First-principles data

AM05 run on CaMg₂Au₂ (I4/mmm) finished: volume = 22 Å3/atom
r²SCAN+D3(BJ) run on 3R-tungsten disulfide, under uniaxial strain of -2.4% in the [1-100] direction finished: volume = 18 Å3/atom [experiment: unstrained WS2 (R3m): volume = 17.74 Å³/atom (diffraction)]